compound, space group, system, theory, mean atomic volume [Å³/atom], experiment
gamma-Nb4N3, #139, -, HISS, 11.6, -
orthorhombic BaSBr, #71, -, optPBE-vdW, 35.7, -
tetragonal Ba-Ca-Cd compound BaCa4Cd, #123, -, MACE-MPA-0 (machine-learned potential), 40.8, -
monoclinic calcium niobium nitride Ca2NbN3, #15, -, PBEsol, 15.1, -
rhombohedral ordered Cd0.8Hg0.2S0.2Se0.8, #160, +1.6% biaxial strain parallel to (0001), HSE06, 28.9, -
cubic V3Si, -, -0.8% axial strain in the [111] direction, PBEsol, 12.5, unstrained V3Si (Pm-3n): volume 13.03 Å³/atom (diffraction)
rhombohedral CdSc4P4S, #160, -, WC, 25.2, -
hexagonal lanthanum zinc silicide LaZnSi, #187, -, r²SCAN+rVV10, 22.4, -
VSi, P213, -, HSE06, 12.9, -
PdAg, Fd-3m, -, EAM (force field), 15.7, -
rhombohedral LaCuSeTe, #166, -, MACE-MPA-0 (machine-learned potential), 27.4, -
monoclinic Hg2SnTe2Se2, #3, under 6 GPa pressure, r2SCAN, 28.4, -
hexagonal tantalum phosphide TaP2, #191, -, MS1, 14.4, -
rhombohedral ordered Cd0.25Zn0.75Se0.75Te0.25, #160, -, PET-OMat-S (machine-learned potential), 26.6, -
tetragonal Ni-Ag-In compound NiAgIn4, #123, under 3 GPa pressure, HISS, 20.7, -
tetragonal Ca-Zn-Al compound CaZn3Al4, #123, -, PET-MAD-S 1.6 (machine-learned potential), 18.4, -